Computed values

At the PBEsol level, Hg₄Cd₄Te₇Se in P3m1 ((10-10) in-plane biaxial strain of +0.8%) shows a volume of 33.9 Å3/atom. According to PET-OMat-S (machine-learned potential), Ga₄P₂AsSb in Amm2 has a volume of 23.8 Å3/atom. According to PBE, Zn₄AlVO₈ (zinc aluminum vanadium oxide) in P2/m (+1.6% uniaxial deformation along [001]) has a volume of 10.6 Å3/atom. According to PBE+D2, fluorite-type SrCl₂ in Fm-3m has a volume of 29.2 Å3/atom. In experiments on SrCl2 (Fm-3m), the volume is 28.30 Å³/atom (diffraction). According to rigid-ion Morse (force field), Mg₃Zn₅O₈ (magnesium zinc oxide) in Cm ((100) in-plane biaxial strain of -0.75%) has a volume of 11.7 Å3/atom. At the PBEsol level, Hf₃ZrN₄ (hafnium zirconium nitride) in Cmmm shows a volume of 11.4 Å3/atom. According to PBE+U, SrMnFeF₇ (strontium manganese iron fluoride) in C2 has a volume of 14.0 Å3/atom. According to PET-OMat-S (machine-learned potential), Pb₄ZnSe₅ (lead zinc selenide) in I4/mmm has a volume of 28.7 Å3/atom.